{"formula": "AgAlTe2", "sg": "I-42d", "lab value": "band gap = 2.35 eV (chalcopyrite)", "xc": "DD-r²SCANH", "computed direct band gap [eV]": 2.267}
{"formula": "wolframite InNbO4", "case": "uniaxially strained by +1.5% along [010]", "xc": "HSE", "computed direct band gap [eV]": 4.894, "median of the optical transition energies [eV]": 8.822}
{"formula": "triclinic C6H2B2Cl2Se4", "sg": "No. 2", "xc": "SCAN0", "computed direct band gap [eV]": 4.822}
{"formula": "tetragonal CdZnS2", "sg": "No. 115", "xc": "GGA-PBEsol", "computed direct band gap [eV]": 1.367}
{"formula": "monoclinic Sr2CaSn3O9", "sg": "No. 6", "xc": "HSE", "computed direct band gap [eV]": 3.800}
{"formula": "C4HN5", "sg": "P21/c", "case": "+1% uniaxial strain along [100]", "xc": "r²SCAN+D3(BJ)", "computed direct band gap [eV]": 4.249}
{"formula": "hexagonal SiSn", "sg": "No. 186", "xc": "B3LYP", "computed direct band gap [eV]": 1.345}
{"formula": "GaB3N4", "sg": "Imm2", "xc": "HSE06@PBE", "computed direct band gap [eV]": 3.624}
{"formula": "orthorhombic Al5Ga3N8", "sg": "No. 21", "case": "uniaxially strained by -1.5% along [100]", "xc": "GGA-PBEsol", "computed direct band gap [eV]": 2.185}
{"formula": "orthorhombic La4PtO8", "sg": "No. 65", "case": "at a pressure of 6 GPa", "xc": "DFT-LDA", "computed direct band gap [eV]": 1.962}
{"formula": "monoclinic InGaAl8As4P6", "sg": "No. 6", "xc": "r²SCAN50", "computed direct band gap [eV]": 4.234}
{"formula": "orthorhombic Cu4MgHgSn2Se4Te4", "sg": "No. 38", "xc": "HSE", "computed direct band gap [eV]": 0.379}
{"formula": "monoclinic Sn3Si3N8", "sg": "No. 5", "case": "uniaxially strained by +1.5% along [001]", "xc": "HSE", "computed direct band gap [eV]": 2.965, "strain energy per atom [meV per atom]": 1.403, "uniaxial tensile stress (negative in compression) [GPa]": 2.547}
{"formula": "C20H12As4S4", "sg": "C2/c", "xc": "vdW-DF2", "computed direct band gap [eV]": 0.984}
{"formula": "triclinic PtSCl2", "sg": "No. 2", "case": "-2.4% (100) biaxial strain", "xc": "vdW-DF-C09", "remark": "doubtful: it relaxed to a cell whose proportions differ from the given one's by over 8%", "computed direct band gap [eV]": 1.325}
{"formula": "Mg2Cd2HgTe5", "sg": "Cm", "case": "+2% biaxial strain in the (001) plane", "xc": "HSE", "computed direct band gap [eV]": 1.620}
{"formula": "triclinic C4H4Cl2", "sg": "No. 2", "case": "at a pressure of 1.5 GPa", "xc": "GW (G0W0 from HSE06)", "computed direct band gap [eV]": 5.362}
{"formula": "Cu2B2S3Se", "sg": "Pc", "case": "+1.5% uniaxial strain along [100]", "xc": "HSE", "computed direct band gap [eV]": 2.629, "median of the optical transition energies [eV]": 6.636}
{"formula": "monoclinic SnZnO2", "sg": "No. 11", "case": "at a pressure of 15 GPa", "xc": "r²SCAN+D3(BJ)", "remark": "doubtful", "computed direct band gap [eV]": 0.875}
{"formula": "SrIn2O4", "sg": "Ama2", "case": "+1.5% biaxial strain in the (001) plane", "lab value": "unstrained SrIn2O4 (tunnel structure, Pnma): band gap = 3.6 eV", "xc": "HSEsol", "computed direct band gap [eV]": 2.731}
{"formula": "Mg2Pb5S5Se2", "sg": "Cm", "case": "-3% uniaxial strain along [010]", "xc": "GLLB-SC", "computed direct band gap [eV]": 1.440}
{"formula": "orthorhombic LaHfNO2", "sg": "No. 51", "lab value": "LaHfNO2 (Pnma): band gap = 3.35 eV", "xc": "HSE06@PBE", "computed direct band gap [eV]": 2.500}
{"formula": "Sr2LuNbO6", "sg": "C2/m", "case": "on the lattice of Sr2LaNbO6", "xc": "r²SCAN", "computed direct band gap [eV]": 3.579}
{"formula": "monoclinic Hf2TeOH2Br2", "sg": "No. 6", "xc": "r²SCAN+D3(BJ)", "computed direct band gap [eV]": 1.555}
{"formula": "ZrTiGe2O8", "sg": "I-4", "case": "+2.4% biaxial strain in the (001) plane", "xc": "DD-r²SCANH", "computed direct band gap [eV]": 4.535}
{"formula": "wurtzite MgSe", "sg": "No. 186", "case": "uniaxially strained by -1.5% along [11-20]", "lab value": "unstrained MgSe (zinc blende, F-43m): band gap = 4.05 eV (300 K)", "xc": "MN15", "computed direct band gap [eV]": 4.742, "strain energy per atom [meV per atom]": 0.844, "uniaxial tensile stress (negative in compression) [GPa]": -0.673}
{"formula": "tetragonal CI4", "sg": "No. 121", "xc": "DFT-LDA", "computed direct band gap [eV]": 0.577}
{"formula": "BaCd2P2", "sg": "P-3m1", "case": "+3% biaxial strain in the (11-20) plane", "lab value": "unstrained BaCd2P2 (P-3m1): band gap = 1.46 eV (powder, photoluminescence)", "xc": "HSE06@PBE", "computed direct band gap [eV]": 1.077}
{"formula": "monoclinic SnH2F2", "sg": "No. 15", "case": "at a pressure of 1 GPa", "xc": "HSE06+D3", "remark": "doubtful: it relaxed to a cell whose proportions differ from the given one's by over 8%", "computed direct band gap [eV]": 7.243, "mh* (harmonic average over directions) [m₀]": 1.329}
{"formula": "CaTiP2O8", "sg": "C2/m", "case": "+3.6% biaxial strain in the (100) plane", "xc": "CAM-B3LYP", "computed direct band gap [eV]": 7.210, "median of the optical transition energies [eV]": 15.30}
{"formula": "Se3Te2", "sg": "Cc", "case": "+3.6% biaxial strain in the (001) plane", "lab value": "Te0.4Se0.6 (alloy, P3121): band gap = 1.25 eV (film, transmittance and reflectance)", "xc": "DFT-LDA", "computed direct band gap [eV]": 0.923}
{"formula": "InB3N4", "sg": "Amm2", "case": "+1.5% biaxial strain in the (010) plane, other dimensions held", "xc": "B1WC", "computed direct band gap [eV]": 1.984}